In experiments on unstrained WP2 (C2/m), the volume is 14.60 Å³/atom (diffraction).
Task: estimate the r²SCAN result for tungsten diphosphide (WP<sub>2</sub>) (C2/m) (+3% uniaxial strain along [100]).
Answer: cell volume per atom 15.0 Å³ per atom

Q: What does PBEsol give for ordered AlP<sub>0.5</sub>Sb<sub>0.5</sub> (R3m) (+2.25% uniaxial strain along [0001])?
A: The cell volume per atom is 24.9 Å³ per atom.

Q: What does LDA give for BaLaIr2Ge6 (Amm2)?
A: The cell volume per atom is 19.7 Å³ per atom.

As measured, ZnS (16-layer polytype, P63mc) has a volume of 19.78 Å³/atom (diffraction).
Q: What does LDA give for zinc sulphide (ZnS) (Pmmn)?
A: The cell volume per atom is 20.4 Å³ per atom.